Y3Pd2Zn2Si4 (space group C2/m) by r2SCAN -> net magnetization 0.0 μB/atom
LuPdSn (space group P-62m, no. 189) by r2SCAN -> net magnetization 0.0 μB/atom
Re2O5F (space group Cmmm, no. 65) by r2SCAN -> net magnetization 0.0 μB/atom
Tl2HgI4 (space group Pbam, no. 55) by r2SCAN+rVV10 -> net magnetization 0.0 μB/atom
Y4FeGa12 (space group Im-3m, no. 229) by PBE -> net magnetization 0.1 μB/atom
Cu3NiS4 (space group P-43m) by r2SCAN (remark: the magnetic order is undecided) -> net magnetization 0.0 μB/atom
MnCoNi2 (space group I4/mmm, no. 139) by r2SCAN -> net magnetization 1.7 μB/atom
SrPd5Sb3 (space group Cmcm, no. 63) by r2SCAN -> net magnetization 0.0 μB/atom
NaCu4S4 (space group P-3m1) by PBEsol -> net magnetization 0.0 μB/atom
ScNb3S6 (space group P6_322, no. 182) by r2SCAN -> net magnetization 0.0 μB/atom
Na5(BF4)2F3 (space group P3, no. 143) by r2SCAN -> net magnetization 0.0 μB/atom
CaPdAl2 (space group Cmcm) by r2SCAN -> net magnetization 0.0 μB/atom
Mg3WN4 (space group Cmcm, no. 63) by PBEsol -> net magnetization 0.0 μB/atom
copper magnesium tin selenide (space group I-42m, no. 121) by HSEsol -> net magnetization 0.0 μB/atom
Th3P4-type U3As4 by r2SCAN -> net magnetization 0.9 μB/atom; vs lab value: net moment 0.793 μB/atom (at 4 K, from the magnetisation, on a single crystal)
MnGeO4 (space group I4_1md, no. 109) by PBEsol -> net magnetization 0.0 μB/atom
LaBe2H7 (space group P1, no. 1) by r2SCAN -> net magnetization 0.0 μB/atom
BaSrCa2Sn2 (space group Pmn21) by PBE -> net magnetization 0.0 μB/atom
MgCuSn (space group F-43m, no. 216) by PBE -> net magnetization 0.0 μB/atom
Ti2TcAl (space group P4/mmm, no. 123) by r2SCAN -> net magnetization 0.0 μB/atom
UNBr (space group Pmmn) by r2SCAN+rVV10 -> net magnetization 0.0 μB/atom
RbCuS (space group P63/mmc) by r2SCAN+rVV10 -> net magnetization 0.0 μB/atom
NbZn (space group P4/nmm) by r2SCAN -> net magnetization 0.0 μB/atom
calcium metaborate(I) by r2SCAN -> net magnetization 0.0 μB/atom
Zr6Ag5 (space group I4/mmm, no. 139) by r2SCAN -> net magnetization 0.0 μB/atom
LiMnPdSi (space group F-43m, no. 216) by r2SCAN -> net magnetization 1.0 μB/atom
caustic soda (space group P2_13, no. 198) by PBE -> net magnetization 0.0 μB/atom
LiEuAlF6 (space group F-43m, no. 216) by r2SCAN+rVV10 -> net magnetization 0.8 μB/atom
NiRh2O6 (space group P4_2/mnm, no. 136) by r2SCAN+U -> net magnetization 0.1 μB/atom
silver vanadium oxide (space group Cm, no. 8) by r2SCAN -> net magnetization 0.0 μB/atom
MnCu4Sb2 (space group R-3m) by r2SCAN+rVV10 -> net magnetization 0.6 μB/atom
NiF3 (space group P212121) by r2SCAN+U -> net magnetization 0.2 μB/atom